How well do first-principles methods describe CuHPO3·2H2O (P212121)?

Volume
- calculated, DFT-r2SCAN: 9.11 Å³/atom
- measured: 9.20 Å³/atom (193 K, diffraction)